Be2 Bi1 Ge2 P3 (C2, monoclinic) / r²SCAN / heat of formation -0.13 eV atom⁻¹
wolframite-type MgMoO4 (P2/c) / r2SCAN+D3(BJ) / softest optical mode frequency at q = 0 (negative if unstable) 114.5 1/cm / ε_∞ (isotropic average) 4.510 / mean long-wavelength refractive index 2.124; vs expt.: MgMoO4 (C2/m): refractive index = 1.82 (powder, at 589 nm, least principal value, grain immersion in white light)
ordered Sn0.25Si0.75 (Pmmn, orthorhombic), -0.75% biaxial strain in the (010) plane / HSE / d_max from Sn to its first coordination shell 2.597 Å / ε_zz (z normal to the (010) plane) 0.402 %
ordered Na1.5Li0.5Te (P-4m2, tetragonal) / GGA-PBEsol / bulk modulus B_0 22 GPa
Ag3 Cu1 (Pm-3m, cubic) / rev-vdW-DF2 / mean atomic volume 15.9 Å³/atom
Nb1 O1 Sc3 (Pm-3m, cubic) / LDA / DOS near E_F (about ±0.2 eV) 1.093 states/eV per atom / VRH shear modulus G 61.82 GPa / VRH-averaged elastic modulus E 158.9 GPa / C11 188.1 GPa / C12 91.10 GPa / C44 72.73 GPa
Ga2SSe2 (Cm) / GGA-PBEsol / electron band mass 0.14 m0
baddeleyite titanium dioxide / GGA-PBEsol / softest optical mode frequency at q = 0 (negative if unstable) 137.4 1/cm